formula  space group  system  theory  remark  result  measured
Mn2BaP2O  P4/mmm  -  HSE06 hybrid DFT  -  largest local magnetic moment (spin contribution) 3.966 μ_B  -
tetragonal GeP  I4mm  -  LDA (VWN)  -  density of states N(E) averaged over approximately E_F ± 0.2 eV 0.215 states/eV per atom; average band velocity magnitude at E_F 14.31 10⁵ m/s  -
GaCdPdBa  R3m  +1% axial strain in the [0001] direction  r²SCAN+SOC  -  density of states N(E) averaged over approximately E_F ± 0.2 eV 0.570 states/eV per atom; average band velocity magnitude at E_F 5.137 10⁵ m/s; ΔE vs. the undeformed cell 0.253 meV atom⁻¹; uniaxial tensile stress (negative in compression) 0.370 GPa  -
FeAl  Imma  -  HSE06 hybrid DFT  doubtful: it relaxed to a cell whose proportions differ from the given one's by over 8%  cell volume per atom 13.3 Å^3/atom  FeAl (Pm-3m): volume = 12.32 Å³/atom (diffraction)
InSnSb  F-43m  -  PET-OMat-S (machine-learned potential)  -  enthalpy of formation 0.20 eV atom⁻¹  -
potassium nitrate (KNO3)  R32  -  HSE06 hybrid DFT  -  computed smallest direct gap 5.373 eV  -
PtNiCo2Ca4N4  Fmmm  -  DFT-LDA  -  cell volume per atom 14.3 Å^3/atom  -
GeSSe  I2_12_12_1  -  PET-MAD-S 1.6 (machine-learned potential)  -  cell volume per atom 26.2 Å^3/atom  -
In3Cu3Au2AgY3  Imm2  -  PET-MAD-S 1.6 (machine-learned potential)  -  cell volume per atom 19.7 Å^3/atom  -
ditungsten boride (W2B)  I4/mcm  +3% axial strain in the [100] direction  SCAN+rVV10  -  density of states N(E) averaged over approximately E_F ± 0.2 eV 0.532 states/eV per atom; ΔE vs. the undeformed cell 13.44 meV atom⁻¹; uniaxial tensile stress (negative in compression) 11.60 GPa  -
Ti4SeS  P-6m2  -  PET-MAD-S 1.6 (machine-learned potential)  -  lowest ω_opt(Γ) (< 0 if imaginary) 100.5 cm⁻¹  -
1T-palladium diselenide  -  under 1 GPa pressure  vdW-DF-C09  -  lowest ω_opt(Γ) (< 0 if imaginary) 126.9 cm⁻¹  -
Pt3Ti2ZrSi3  P3m1  -  r2SCAN meta-GGA  -  a-axis length 4.201 Å; c 10.34 Å; ρ 8.998 g/cm^3; mean NN distance 2.536 Å; shortest Zr–X distance (X in the first shell) 2.615 Å; longest Zr bond length in the first coordination shell 2.669 Å  -
LaBrI2  P2_1/m  -  DD-RSH-CAM+SOC  -  computed E_g 3.78 eV  -
AlNiCo2  P4/mmm  -  r2SCAN meta-GGA  doubtful: the cell and its end members may not have kept one structure  E_mix (ref. Ni3Al and Co3Al, both Pm-3m) 4.381 meV atom⁻¹  -
Si7C  I-42m  under 7.5 GPa pressure  HSE06 hybrid DFT  -  computed E_g 0.90 eV  -
W2TaTi  Pmmm  -  r²SCAN+SOC  -  density of states N(E) averaged over approximately E_F ± 0.2 eV 1.171 states/eV per atom; average band velocity magnitude at E_F 4.374 10⁵ m/s  -
MoW3Se8  P-6m2  lattice parameters set to W3MoS8 values  MN12-SX  -  computed E_g 1.19 eV  -
MnAs4  P-1  -  GGA-PBEsol  -  cell volume per atom 17.7 Å^3/atom  -
AuPd2V  P4/mmm  -  SevenNet-0 (machine-learned potential)  -  modulus of rigidity (Hill average) 49.15 GPa; aggregate Young's modulus Y (VRH) 135.0 GPa; elastic modulus C11 275.5 GPa; elastic modulus C12 118.4 GPa; elastic modulus C13 152.5 GPa; elastic modulus C33 205.6 GPa  -
SrV2O6  C2/m  -  HSE06+BSE  -  E_b (lowest direct exciton) 1.311 eV; first bright exciton energy E_X 3.351 eV; 589 nm refractive index with excitonic contributions included 2.339  -
SnGe3Si6  Imm2  +1.5% biaxial strain in the (100) plane  GGA-PBEsol  without LO-TO splitting  maximum zone-center phonon frequency (no LO-TO splitting) 458 cm⁻¹  -
Zr2W3N5  P-6m2  -  DFT-LDA  doubtful: it includes the strain energy of another functional's geometry  enthalpy of formation -1.38 eV atom⁻¹  -
Ni7Li  Fm-3m  lattice parameters set to PtNi7 values  r2SCAN meta-GGA  -  density of states N(E) averaged over approximately E_F ± 0.2 eV 0.941 states/eV per atom; spin polarization ratio near the Fermi energy -72.56 %; largest local magnetic moment (spin contribution) 0.778 μ_B  -
PdPtLa2P2  P-6m2  -  GGA-PBEsol  -  electrical resistivity at 300 K 50.2 μΩ·cm  -
In2Na2SiGe3O12  P1  -  HISS+SOC  -  computed smallest direct gap 5.884 eV  -
GaAlP2  P-4m2  (3+3) SL  PET-OMat-S+D3(BJ) (machine-learned potential)  -  orientation-averaged phonon thermal conductivity at 300 K 41.47 W/m·K; κ_L perpendicular to c at 300 K 47.31 W/m·K; lattice contribution to the c-axis thermal conductivity at 300 K 29.79 W/m·K; κ_l,avg (300 K, no isotope scattering) 42.82 W/m·K  -
Ti2ScN2  Immm  -  MACE-MPA-0 (machine-learned potential)  without LO-TO splitting  maximum zone-center phonon frequency (no LO-TO splitting) 473 cm⁻¹  -
MgIn2GeN4  I-42m  -  PET-MAD-S 1.6 (machine-learned potential)  -  modulus of rigidity (Hill average) 72.25 GPa; aggregate Young's modulus Y (VRH) 185.9 GPa; elastic modulus C11 205.4 GPa; elastic modulus C12 109.2 GPa; elastic modulus C13 121.4 GPa; elastic modulus C33 189.3 GPa  -
Al3Sr2Ge  Pmm2  -  r²SCAN+D3(BJ)  -  density of states N(E) averaged over approximately E_F ± 0.2 eV 0.317 states/eV per atom  -
TaRb2SBr5  I4mm  -  PET-OMat-S+D3(BJ) (machine-learned potential)  -  enthalpy of formation -1.57 eV atom⁻¹  -
AlB2-type TiB2  P6/mmm  -  r2SCAN meta-GGA  without LO-TO splitting  maximum zone-center phonon frequency (no LO-TO splitting) 894 cm⁻¹  -